Computed values

PBEsol+DMFT run on MnCr2WO8 (Cmmm) (remark: not the ground state) finished: largest lasting moment of a d shell in the paramagnet = 2.963 μB, largest instantaneous moment of a d shell = 3.121 μB
r2SCAN run on W3CoB3 (tungsten cobalt boride) (Cmcm, No. 63), Mo at the W position (15-fold site), substitution level 1/18 finished: substitution energy = -0.20 eV
MACE-MPA-0 (machine-learned potential) run on In3Al4P2As5 (Cm, No. 8) finished: shear modulus (Hill average) = 29.07 GPa, Young's modulus (Hill average) = 76.61 GPa, Poisson's ratio (Hill average) = 0.318, Vickers hardness (empirical estimate) = 4.389 GPa, longitudinal speed of sound in a polycrystal = 5.076 km/s, transverse speed of sound in a polycrystal = 2.623 km/s
MEAM (force field) run on L12 VPd3 finished: volume = 14.5 Å³/atom [experiment: VPd3 (I4/mmm): volume = 14.34 Å³/atom (diffraction)]
r2SCAN run on Sr3Al2Si2 (strontium aluminum silicide) (Immm, No. 71) finished: lattice constant a = 4.205 Å, lattice constant b = 4.855 Å, lattice constant c = 19.18 Å [experiment: a = 4.07, b = 4.825, c = 18.991 Å (diffraction, on the paper's own axes)]
r2SCAN run on germanium disulphide (GeS2) (I-42d, No. 122), Pd at the Ge position, substitution level 1/10 finished: calculated widest gap near the Fermi level = 1.323 eV, calculated gap between filled and empty levels = 0.387 eV [experiment: undoped GeS2 (amorphous): optical gap = 3.15 eV]
DD-RSH-CAM run on Mg3Cd2ZnSe6 (magnesium cadmium zinc selenide) (P3m1, No. 156), neutral Mg vacancy (site 1 of 3), cell size N_atoms = 48 finished: calculated widest gap near the Fermi level = 1.832 eV, calculated gap between filled and empty levels = 0.420 eV, net spin moment of the cell = 2 μB, largest spin moment on one atom = 0.350 μB
HSE06 run on Mg3CdHgSeTe4 (Cm) finished: volume = 32.9 Å³/atom
r2SCAN+rVV10 run on Co-Cu compound Co5Cu2 (R-3m, No. 166), (11-20) surface plane, slab thickness = 6.2 Å (remark: doubtful: it includes the strain energy of another functional's geometry) finished: surface energy = 2.67 J/m2
r2SCAN run on Sr-Pd-Ga compound Sr2PdGa3 (P-6m2, No. 187), neutral interstitial H, cell size N_atoms = 24 finished: largest shift of a host atom = 0.101 Å
PET-OMat-S (machine-learned potential) run on SrZnBiSb (strontium zinc bismuth antimonide) (I4/mmm, No. 139) finished: bulk modulus = 38 GPa
HSE06 run on ScCu2InO4 (scandium copper indium oxide) (C2/m, No. 12) finished: calculated widest gap near the Fermi level = 2.544 eV, calculated gap between filled and empty levels = 2.544 eV
PBEsol run on (100) Ti5WGe2Si2 surface (Cmmm, No. 65), slab thickness = 7.1 Å finished: calculated band gap = 0.00 eV
r2SCAN+rVV10 run on Fe-Ir compound Fe2Ir (C2/m, No. 12), (001) surface plane, slab thickness = 5.8 Å finished: calculated band gap = 0.00 eV
HSE06 run on Mo-Ir compound MoIr2 (Cmcm, No. 63) finished: density of states within about 0.2 eV of the Fermi level = 0.514 states/eV per atom
r2SCAN run on Hf3Cu4Si2 (hafnium copper silicide) (P-62m, No. 189), neutral Hf-on-Cu antisite defect (12-fold site), cell size N_atoms = 27 finished: density of states within about 0.4 eV of the Fermi level = 0.419 states/eV per atom